First-principles data

PET-MAD-S 1.6 (machine-learned potential) predicts that TaNbRu2 (No. 99) (pressurized to 4 GPa) has a volume of 15.6 Å³/atom.

PBE+U gives Na3BiFe2O6 (No. 12) a volume of 12.5 Å³/atom.

DFT-PBEsol gives AuIn2 (No. 164) a volume of 22.4 Å³/atom. Experiment gives AuIn2 (Fm-3m) a volume of 22.91 Å³/atom (diffraction).

PW91 predicts that W3Mo (No. 65) has a volume of 16.1 Å³/atom.

PET-MAD-S 1.6 (machine-learned potential) predicts that Cs2PbF6 (No. 225) has a volume of 22.3 Å³/atom.

PET-MAD-S 1.6 (machine-learned potential) gives PbSn4Te5 (No. 139) ((100)-plane biaxial strain: +2%) a volume of 33.9 Å³/atom.

DFT-PBE gives IrNiGe4 (No. 140) a volume of 15.7 Å³/atom.

DFT (LDA) gives HfTiZr2O8 (No. 111) a volume of 10.5 Å³/atom.

DFT-PBE predicts that RuCoVSi6 (No. 107) has a volume of 14.2 Å³/atom.

DFT-PBEsol predicts that Na2Mn2AsP (No. 99) (remark: not the ground state) has a volume of 16.8 Å³/atom.

DFT-PBE gives Pb2SnTiO6 (P4/mmm) a volume of 13.2 Å³/atom.

MACE-MPA-0 (machine-learned potential) gives TaW (No. 35) a volume of 17.1 Å³/atom.

PET-OMat-S (machine-learned potential) predicts that Al2WHfN4 (No. 156) has a volume of 10.0 Å³/atom.

DFT (LDA) gives B3SbN2As2 (No. 156) a volume of 12.5 Å³/atom.

DFT (r2SCAN) predicts that Ge3Sn (P-3m1) has a volume of 25.8 Å³/atom.

SevenNet-0 (machine-learned potential) predicts that SiO2 (P6222) (+2.4% biaxial strain in the (0001) plane) has a volume of 14.3 Å³/atom. In experiments on unstrained SiO2 (P6222), the volume is 13.23 Å³/atom (diffraction).

DFT (LDA) gives LuYAl2O6 (No. 123) a volume of 9.6 Å³/atom.

rev-vdW-DF2 predicts that alpha-BeCl2 has a volume of 21.6 Å³/atom. When it is measured, the volume is 22.58 Å³/atom (diffraction).

DFT (r2SCAN) predicts that ilmenite-type MgGeO3 (No. 148) (pressurized to 2.5 GPa) has a volume of 9.6 Å³/atom. In the lab, MgGeO3 (R-3) at ambient pressure shows a volume of 9.67 Å³/atom (diffraction).

DFT-PBE predicts that CdZn2SSe2 (No. 8) (uniaxial strain ε = -0.5% along [100]) has a volume of 24.1 Å³/atom.

DFT-PBEsol predicts that Na2AlBC2 (No. 187) (remark: doubtful) has a volume of 12.5 Å³/atom.

DFT-PBEsol predicts that BaPbTi2O6 (No. 38) has a volume of 12.6 Å³/atom.

SevenNet-0 (machine-learned potential) predicts that In3Al2BAs6 (No. 8) has a volume of 24.4 Å³/atom.

DFT-PBE predicts that Pb2TiSiO6 (No. 123) has a volume of 11.5 Å³/atom.